Formula  Space group  Case  Method  Result  experimental value
chalcopyrite CdSnP2  I-42d  (100) surface  r²SCAN  surface energy 0.72 J/m²  -
CuVMoO6  #5  -  r²SCAN  bulk elastic modulus 154 GPa  -
VF4  P21/c  -  r2SCAN+U+rVV10  relative weight of four-phonon processes in the scattering of heat-conducting phonons at room temperature (r2SCAN+U Boltzmann transport) 26.5 %; Λ_50 (r2SCAN+U phonon BTE, 300 K) 3.3 nm  -
Ti2Ni  #227  -  r²SCAN  ΔE_f -0.28 eV per atom  formation enthalpy -75.9 kJ/mol (solution calorimetry in liquid Al)
Sc5MgB4N4  R-3m  -  r²SCAN  net spin moment 0.00 μB per atom  -
Ru3O8  #51  -  r²SCAN  bulk elastic modulus 190 GPa  -
ZrCoRuIn  #216  -  r2SCAN+rVV10  ΔE_f -0.36 eV per atom  -
ordered Hf0.5Ti0.5O2  #29  -  r²SCAN  ΔE_f -3.54 eV per atom  HfTiO4 (orthorhombic alpha-PbO2 type, disordered, Pbcn): formation enthalpy -2034 kJ/mol, or -3.513 eV/atom (powder, 298 K, oxide-melt solution calorimetry with tabulated oxide enthalpies)
LiInSe2  #227  bands: hse06, direction: fastest, kelvin: 300, field: 100, length: 50  ensemble Monte Carlo (on r2SCAN's valleys corrected by HSE06)  maximum electron drift velocity 0.99 10⁷ cm/s; field strength at which the electron drift velocity rises to 90% of its maximum 140 kV/cm; field E_peak of maximum electron drift velocity 200 kV/cm; percentage fall in electron velocity from its maximum on doubling the field 27 %; electron v_d (100 kV/cm) 0.69 10⁷ cm/s; ensemble-averaged electron energy at a field strength of 100 kV/cm 0.068 eV  -
Zn3H2I4  #43  -  r2SCAN, harmonic  lowest zone-centre optical mode frequency calculated with r2SCAN (negative if imaginary) 14 cm^-1; highest zone-centre mode frequency from r²SCAN, neglecting LO–TO splitting 1844 cm^-1; minimum r2SCAN phonon frequency at cell-doubling zone-boundary points (negative if imaginary) -2 cm^-1; softest unstable phonon frequency calculated with the r2SCAN functional (negative, or 0 if there is none) -11 cm^-1; maximum phonon frequency (r2SCAN) 1844 cm^-1  -
Ba2CaMg2As2F4 (107) surface  #139  -  r²SCAN  surface energy 0.62 J/m²  -
DyNiSb2 (101) surface  #129  no spin  r²SCAN  work function φ 4.54 eV  -